Calculated properties

GGA-PBEsol gives TiPtCuAl3 (space group Amm2) (at 3 GPa) a volume of 14.1 Å³ per atom.

GGA-PBE gives GaB2As3 (space group Imm2) (-0.5% biaxial strain in the (001) plane) a volume of 16.6 Å³ per atom.

SevenNet-l3i5 (machine-learned potential) gives RuPdSi2 (space group P2_1) a volume of 13.5 Å³ per atom.

PET-OMAD-S (machine-learned potential) predicts that ordered Sn0.25Si0.25Ge0.5 (space group P3m1) (+3% biaxial strain in the (0001) plane) has a volume of 25.9 Å³ per atom.

GGA-PBEsol predicts that HT-clinoenstatite magnesium metasilicate (+2% uniaxial strain along [010]) has a volume of 10.9 Å³ per atom. Experiment gives unstrained MgSiO3 (Pbca) a volume of 10.43 Å³/atom (diffraction).

GGA-PBEsol predicts that Ge7C (space group P-43m) (+3% biaxial strain in the (001) plane) has a volume of 20.5 Å³ per atom.

GGA-PBEsol predicts that Th2FeN3 (space group Immm) has a volume of 13.7 Å³ per atom.

GGA-PBE predicts that MnCo2Pd (space group P4mm) (+3% uniaxial strain along [110]) has a volume of 13.0 Å³ per atom.

PBE+U gives cubic Mn7CdO12 a volume of 10.5 Å³ per atom.

LAK gives ordered Li2Zr0.5Ti0.5SiO5 (space group P4mm) (-2.4% biaxial strain in the (001) plane) a volume of 10.5 Å³ per atom.

revPBE predicts that ZnPb3 (space group Fm-3m) has a volume of 29.6 Å³ per atom.

r²SCAN gives ordered Mg0.4Zn0.6O (space group Imm2) (+1.5% biaxial strain in the (010) plane) a volume of 12.0 Å³ per atom.

GGA-PBEsol gives Y6NiI10 (space group P-1) (+1.5% uniaxial strain along [001]) a volume of 35.8 Å³ per atom. Experimentally, unstrained Y6NiI10 (P-1) has a volume of 36.06 Å³/atom (293 K, diffraction).

GFN1-xTB (tight binding) gives PtPb3Se2Te2 (space group Pm) (remark: doubtful: it relaxed to a cell whose proportions differ from the given one's by over 8%) a volume of 26.2 Å³ per atom.

PET-OMat-S (machine-learned potential) predicts that Zr3Cd (space group Pm-3m) has a volume of 22.1 Å³ per atom.

PBE+D3(BJ) gives Ag2MgGeS4 (space group I-4) a volume of 22.2 Å³ per atom.

PET-OMAD-S (machine-learned potential) predicts that NbTaV2Si4 (space group Pmmm) (at 4 GPa) has a volume of 13.8 Å³ per atom.

GGA-PBE gives LiCaF3 (space group Pm-3m) a volume of 10.6 Å³ per atom.

PET-OMAD-S (machine-learned potential) gives ordered Zr0.25Hf0.5Ti0.25S2 (space group C222) (+3% uniaxial strain along [001]) a volume of 21.7 Å³ per atom.

PBE+U predicts that Pb3SnTi2O9 (space group P4/mmm) has a volume of 13.1 Å³ per atom.

MACE-MPA-0 (machine-learned potential) predicts that yavapaiite-type BaMoP2O8 (-2% uniaxial strain along [001]) has a volume of 14.8 Å³ per atom. Experimentally, unstrained BaMoP2O8 (C2/m) has a volume of 14.06 Å³/atom (diffraction).

GGA-PBE predicts that TaMoC2 (space group P4/mmm) has a volume of 10.8 Å³ per atom.

GGA-PBEsol gives LuH3O3 (space group P6_3) (-1.5% biaxial strain in the (11-20) plane) a volume of 7.9 Å³ per atom.

LDA gives Re2Cr (space group P-3m1) a volume of 13.5 Å³ per atom.